Compound & Space group & Case & experiment & Method & Remark & Result \\
\hline
Y2CrSbO7 & Imma & - & Y2CrSbO7 (pyrochlore, Cr/Sb disordered, Fd-3m): saturation moment per atom = 0.2355 μB (powder, in a saturating field, SQUID magnetometry) & PBE+U & - & net magnetic moment μ 0.3 μ_B/atom \\
HfSnS₄ & No. 115 & - & - & PBE+SOC & doubtful & DOS within ~0.2 eV of EF 0.095 states/eV per atom \\
lead(II) oxide (PbO) & - & nanosheet & - & LDA & - & CBM effective mass 0.37 mₑ \\
ordered In₀.₅Ga₀.₅AlO₃ & No. 8 & - & - & r²SCAN & - & V/N 11 Å³ per atom \\
Ti₃Co₃Si₂Ge & No. 174 & - & - & PBEsol & - & V/N 13 Å³ per atom \\
YbSi & No. 63 & biaxially strained by +3% in the (100) plane, cell otherwise fixed & - & PBE & - & ⟨dNN⟩ 2.799 Å; shortest Yb–X distance (X in the first shell) 3.107 Å; distance from Yb to its farthest first-shell neighbor 3.993 Å \\
Pb₃ZrTi₂O₉ & No. 123 & - & - & PBE & - & a-axis lattice constant 4.064 Å; cell parameter along the c axis 12.06 Å; density 7.939 g/cm³; ⟨dNN⟩ 2.151 Å \\
HfPt3Si4 & Pm & +1.6% uniaxial strain along [100] & - & PET-MAD-S 1.6 (machine-learned potential) & - & energy difference ΔE with respect to the unstrained lattice 1.993 meV per atom; longitudinal stress in uniaxial tension (+) or compression (−) 2.439 GPa \\
tungsten diarsenide (WAs₂) & No. 139 & - & - & PBEsol & doubtful: the cell is unstable against strain in DFT & C11 176.3 GPa; C12 76.73 GPa; C13 67.60 GPa; C33 69.01 GPa; C44 -18.17 GPa \\
ordered ZnS₀.₇₅Se₀.₂₅ & No. 156 & - & - & GLLB-SC & - & hole conductivity effective mass (directional harmonic mean) 0.427 mₑ \\
ScInAl2O6 & P-3m1 & +2% uniaxial strain along [11-20] & - & SevenNet-0 (machine-learned potential) & - & energy difference ΔE with respect to the unstrained lattice 2.439 meV per atom; longitudinal stress in uniaxial tension (+) or compression (−) 3.551 GPa \\
MnFe₂Pt₄Ni₅ & No. 99 & uniaxial [001] strain of +1.5% & - & PBEsol & - & V/N 13 Å³ per atom \\
LaFe3Sn2 & P6/mmm & +1.6% biaxial strain in the (0001) plane & - & PBE & - & a-axis lattice constant 5.736 Å; cell parameter along the c axis 4.203 Å; density 7.541 g/cm³; ⟨dNN⟩ 2.781 Å; shortest Sn–X distance (X in the first shell) 2.675 Å; distance from Sn to its farthest first-shell neighbor 2.675 Å \\
Li₂ZrWO₆ & No. 146 & - & - & PBE & - & E_f -2.6 eV/atom \\
tetragonal PTO & - & (001) plane strained biaxially by +1% & - & PBE & - & energy difference ΔE with respect to the unstrained lattice 1.397 meV per atom; average of the two in-plane principal stresses (tension taken as positive) 1.483 GPa \\
TiSn₂S₄Se₂ & No. 164 & (0001) plane strained biaxially by +1.6% & - & PBE+D3(BJ) & - & V/N 23 Å³ per atom \\
PtAg₃ & No. 221 & (001) plane strained biaxially by +2.25% & - & PBE & without LO-TO splitting & highest Γ-point phonon frequency 172 1/cm \\
DyRhIn5 & P4/mmm & - & ordered moment = 8.1 μB (for Dy) & PBEsol & - & DOS within ~0.2 eV of EF 1.037 states/eV per atom; spin polarization around the Fermi energy -71.67 %; maximum site-projected spin moment 4.551 μB \\
TiHfCN & P4/mmm & - & - & PBE & - & V/N 11 Å³ per atom \\
ordered K₃P₀.₅As₀.₅ & No. 187 & - & - & PET-OMat-S (machine-learned potential) & - & C44 4.98 GPa \\
ordered In₀.₂₅Ga₀.₇₅Te₀.₂₅Se₀.₇₅ & No. 156 & - & - & PBEsol+D3(BJ) & doubtful: it includes the strain energy of another functional's geometry & E_f -0.4 eV/atom \\
Cu₄FeAs₂O₁₀ & No. 2 & - & - & PBE+U & - & E_f -1.3 eV/atom \\
CaAuAs & No. 194 & - & - & r²SCAN & - & V/N 23 Å³ per atom \\
W₂MoO₉ & No. 65 & uniaxial [001] strain of -1.5% & - & PBE & doubtful & hole conductivity effective mass (directional harmonic mean) 1.756 mₑ \\
ordered AlAs₀.₅P₀.₅ & No. 160 & - & - & PBE+D3 & without LO-TO splitting & highest Γ-point phonon frequency 422 1/cm \\
TaNbO₅ & No. 6 & uniaxial [001] strain of +1% & - & PBEsol & - & a-axis lattice constant 3.837 Å; b lattice parameter 3.854 Å; cell parameter along the c axis 6.842 Å; density 6.090 g/cm³; ⟨dNN⟩ 1.922 Å; shortest O–X distance (X in the first shell) 1.870 Å \\
CuAgB₂H₈ & No. 156 & fixed NaAgB₂H₈ cell & - & r2SCANh & - & calculated lowest direct bandgap 3.372 eV \\
MnSe₂O₆ & No. 14 & - & - & PBE & - & maximum site-projected spin moment 2.717 μB \\
MnRu3 & P63/mmc & - & - & RPBE & - & DOS within ~0.2 eV of EF 0.931 states/eV per atom \\
δ-tungsten mononitride & - & - & - & SCAN & - & DOS at the Fermi level 0.494 states/eV per atom; avg. Fermi velocity vF 7.287 10⁵ m/s \\
ordered H₂Mg₀.₅Zn₀.₅O₂ & No. 12 & - & - & r2SCAN+D3(BJ) & - & V/N 8 Å³ per atom \\
YGaN₂ & No. 156 & - & - & LDA & - & G_VRH 39.08 GPa; E_VRH 107.1 GPa; C11 200.3 GPa; C12 97.76 GPa; C13 114.5 GPa \\